S2 Sc3 Si1 in Immm, neutral S self-interstitial, 30-atom cell by r2SCAN -> density of states within about 0.4 eV of the Fermi energy 0.337 states/eV per atom
Al1 Mg2 Pt3 in Cmmm, Li on the Mg site (site 3 of 3), 1 in 12 by BEEF-vdW -> density of states within about 0.4 eV of the Fermi energy 0.257 states/eV per atom
F1 Sb1 Sr1 Zn1 in P4/nmm, neutral Sb vacancy, 32-atom cell, from the pure elements by vdW-DF3-opt1 (remark: doubtful: it includes the strain energy of another functional's geometry) -> E_form 1.86 eV
Mg1 Rb1 Sb1 in P4/nmm by TM (remark: doubtful) -> directionally averaged hole effective mass (harmonic mean) 0.521 m_e
Ag1 O2 Sr1 in P4/mmm, neutral Sr vacancy, 32-atom cell, from the pure elements by r2SCAN -> E_form 7.42 eV
Cs2 F4 V1 in I4/mmm, (100) face, 10.6 Å film by PBEsol+DMFT (remark: not the ground state) -> largest long-lived d-shell local moment in the paramagnetic state 2.969 μ_B, largest instantaneous d-electron local moment 3.003 μ_B
Al1 Ni5 in Pmmn, (001) face, 9.9 Å film by r2SCAN -> magnetization M 0.40 μ_B/atom
F6 Ru1 Tl1 in R-3m by PBEsol -> unit-cell edge length a 7.683 Å, c-axis lattice parameter 7.500 Å, density 5.450 g/cm3, mean distance to the closest neighbouring atom 2.000 Å, closest atom–atom distance 1.866 Å
Ni3 Pt5 Si8 in Pm, Co on the Ni site (site 1 of 3), 1 in 6 by OFR2 (remark: doubtful: it includes the strain energy of another functional's geometry) -> substitution energy E_sub -0.20 eV
B1 C3 Ga4 Zr8 in R-3m by PBEsol -> S-wave velocity of the polycrystalline material 3.165 km s⁻¹, Θ_D (elastic) 410.7 K
Eu1 Ge1 Li2 S4 in I-42m, (100) face, 9.7 Å film by HISS -> IP 6.52 eV
Ce1 Os2 Si2 in I4/mmm, (100) face, 4.2 Å film by r2SCAN -> mean distance to the closest neighbouring atom 2.457 Å, extent of the slab's atomic coordinates along the surface normal 2.897 Å, closest atom–atom distance 2.429 Å
orthorhombic LaScO3 in Pnma by HSE06 -> unit-cell edge length a 5.791 Å, b lattice parameter 8.085 Å, c-axis lattice parameter 5.660 Å [measured: a = 5.791, b = 8.095, c = 5.68 Å (diffraction, on the paper's own axes)]
Y2ScRh3, (010) film, about 14 Å thick ({110} on the underlying cubic axes), with Pt for the outermost Rh by HISS+SOC -> computed VBM–CBM gap 0.00 eV
Cu2 Pd1 Sn1 in Pmn21, neutral Sn vacancy, 32-atom cell by r2SCAN -> average outward breathing displacement of the defect's nearest neighbours -0.065 Å, greatest distance moved by any host atom 0.151 Å
Al1 Ir3 V2 in P4/mmm, Ga on the Al site, 1 in 4 by PBEsol -> substitution energy E_sub 0.88 eV
HfZrMoGe2 in Cmmm by r2SCAN -> average distance between Zr and its 6 nearest neighbours 2.782 Å
YCu6O8 in Fm-3m, neutral O vacancy, 60-atom cell by r²SCAN+D3(BJ)-ATM -> density of states within about 0.4 eV of the Fermi energy 0.438 states/eV per atom
As1 B1 In1 P1 in Pmm2, neutral P-on-B antisite, 32-atom cell by r2SCAN -> density of states within about 0.4 eV of the Fermi energy 0.117 states/eV per atom
Hf2 S5 Se3 Ta2 in P3m1, neutral Se-on-S antisite (site 5 of 5), 36-atom cell, from the pure elements by HSE06+D3(BJ) (remark: doubtful: it includes the strain energy of another functional's geometry) -> E_form 0.35 eV
Ca1 Cu2 Ni3 in P6/mmm, Fe on the Ni site, 1 in 18 by r2SCAN -> density of states within about 0.4 eV of the Fermi energy 0.793 states/eV per atom, electron spin polarization in an energy window around E_F -34.07 %, total spin moment m_s of the cell 6.893 μ_B, largest local magnetic moment (spin contribution) 3.083 μ_B
C4 Nb1 Si2 Ti1 in P3m1, neutral Ti vacancy, 32-atom cell by r2SCAN -> average outward breathing displacement of the defect's nearest neighbours 0.132 Å, greatest distance moved by any host atom 0.137 Å
Ag2 B2 S1 Se3 in C2 by HSE06 -> computed smallest direct gap 2.655 eV
Ba2 Bi2 Mg1 in Cmc21, (110) face, 14.4 Å film by MACE-MPA-0+D3(BJ) (machine-learned potential) -> surface energy 0.76 J/m2
Pt5 Rh7 in C2/m by WC -> density of states within about 0.4 eV of the Fermi energy 1.545 states/eV per atom
Ir1 Ta1 Ti2 in P4/mmm, (110) face, 6.5 Å film by WC -> density of states within about 0.2 eV of the Fermi energy 1.218 states/eV per atom
La1 Ni1 O4 Sr1 in I4mm, (100) face, 9.5 Å film by AM05 (remark: doubtful: it includes the strain energy of another functional's geometry) -> surface energy 1.27 J/m2
HfS3 (hafnium trisulphide) in P21/m, Lu on the Hf site, 1 in 8 by rVV10 (remark: doubtful) -> total spin moment m_s of the cell 0.219 μ_B, largest local magnetic moment (spin contribution) 0.019 μ_B
y-YPS, Sn on the Y site, 1 in 8 by HSE06 -> unit-cell edge length a 5.041 Å, b lattice parameter 8.070 Å, c-axis lattice parameter 7.345 Å, average distance from the dopant site to its 7 nearest neighbors 2.389 Å, relative change in volume per atom -0.131 %
Pt1 Se4 Ti1 in C2/m, ultrathin sheet, 1 layer by r²SCAN+D3(BJ) -> cleavage energy 0.43 J/m2
Cu1 Hf1 Sn1 in P63mc, Zr on the Hf site, 1 in 12 by HSE06 -> density of states within about 0.4 eV of the Fermi energy 0.279 states/eV per atom
Sb4Te3 in C2/m, I substituting for Te (site 2 of 3), 1 in 18 by HSE06+D3(BJ) -> computed E_LUMO − E_HOMO 0.000 eV